Simulation summary

Task: estimate the DFT (r2SCAN) result for orthorhombic MgHg2ZnTe4 in Pmm2, no. 25.
Answer: atomic volume 33.2 Å3/atom

Task: estimate the hybrid DFT (HSE06) result for Hf5TiS6 in P-62m.
Answer: atomic volume 16.7 Å3/atom

Task: estimate the MACE-MPA-0 (machine-learned potential) result for MnCoPtNi in Pmmm (-0.75% biaxial strain in the (001) plane).
Answer: atomic volume 12.8 Å3/atom

Task: estimate the DFT (r2SCAN) result for hexagonal GeSi3 in P-6m2, no. 187.
Answer: atomic volume 20.7 Å3/atom

Q: What does PET-OMAD-S (machine-learned potential) give for wurtzite ZnSe in P63mc (at 3 GPa)?
A: The atomic volume is 21.4 Å3/atom.
When ZnSe (P63mc) at ambient pressure is measured, the volume is 22.39 Å³/atom (diffraction).

Task: estimate the DFT (LDA) result for CsY2TlSe4 in P-6m2.
Answer: atomic volume 28.5 Å3/atom

Q: What does DFT (PBEsol) give for Ce2Fe3CoP4 in C222?
A: The atomic volume is 14.3 Å3/atom.

Task: estimate the DFT (PBEsol) result for beta-MoB (+2.4% biaxial strain in the (100) plane).
Answer: atomic volume 10.5 Å3/atom
As measured, unstrained MoB (I41/amd) has a volume of 10.23 Å³/atom (diffraction).

Task: estimate the DFT (LDA) result for Ca4AsSbO in I4mm (-0.8% biaxial strain in the (100) plane).
Answer: atomic volume 22.5 Å3/atom

Q: What does hybrid DFT (HSE06) give for trigonal Zr2CN4 in P-3m1, no. 164 (remark: doubtful)?
A: The atomic volume is 12.5 Å3/atom.

Task: estimate the EAM (force field) result for orthorhombic TaPt in Cmcm, no. 63.
Answer: atomic volume 17.0 Å3/atom

Q: What does hybrid DFT (HSE06) give for tetragonal MgYScNi2 in I-4m2, no. 119?
A: The atomic volume is 19.0 Å3/atom.

Q: What does hybrid DFT (HSE06) give for triclinic KSO4 in P-1, no. 2 (remark: doubtful: it relaxed to a cell whose proportions differ from the given one's by over 8%)?
A: The atomic volume is 16.4 Å3/atom.
In the lab, it shows a volume of 14.60 Å³/atom (diffraction).

Q: What does BEEF-vdW give for In2Sc2AlN5 in R3m?
A: The atomic volume is 11.6 Å3/atom.

Task: estimate the DFT (r2SCAN) result for MgAg2SnS4 in P-42m.
Answer: atomic volume 23.8 Å3/atom

Q: What does DFT (r2SCAN) give for Pd (-0.75% biaxial strain in the (111) plane)?
A: The atomic volume is 14.8 Å3/atom.
In the lab, unstrained Pd (Fm-3m) shows a volume of 14.75 Å³/atom (diffraction).